DFT results

Ni5N [I4/m] / r2SCAN meta-GGA / K_0: 211 GPa
BaAgCuGeSe4 [I-4] / r2SCAN+rVV10 / K_0: 50 GPa
RhPS [Pca21] / r2SCAN meta-GGA / K_0: 170 GPa
Ag2Cu2O3 [I4_1/amd] / r2SCAN+U / K_0: 125 GPa
MnNi2 [Immm] / r2SCAN meta-GGA / K_0: 166 GPa
In3Te4Br [C2] / r2SCAN+rVV10 / K_0: 19 GPa
Pa2GeS [I4_1/amd] / r2SCAN meta-GGA / K_0: 124 GPa
Li5Fe3Zr2Ti2O15 [C2/c] / r2SCAN meta-GGA / K_0: 101 GPa
Cr2WO7 [Cm] / r2SCAN meta-GGA / K_0: 168 GPa
ZrN [P6_3/mmc] / r2SCAN meta-GGA / K_0: 259 GPa [expt.: ZrN (cubic rocksalt, Fm-3m): bulk modulus = 249 GPa]
Bi2O3 [P3] / r2SCAN meta-GGA / K_0: 18 GPa [expt.: Bi2O3 (alpha, monoclinic, P21/c): bulk modulus = 85.4 GPa (powder, 300 K, high-pressure synchrotron XRD)]
Ba2Hg6Sc3CrRu4O24 [R-3] / r2SCAN+rVV10 / K_0: 185 GPa
LiBe4P3 [I-4m2] / r2SCAN meta-GGA / K_0: 61 GPa
BeCN2 [Cc] / r2SCAN meta-GGA / K_0: 204 GPa
Ba6AuScHf2Ge2O18 [I4/mmm] / r2SCAN meta-GGA / K_0: 167 GPa
Si4SO10 [C2] / r2SCAN+rVV10 / K_0: 44 GPa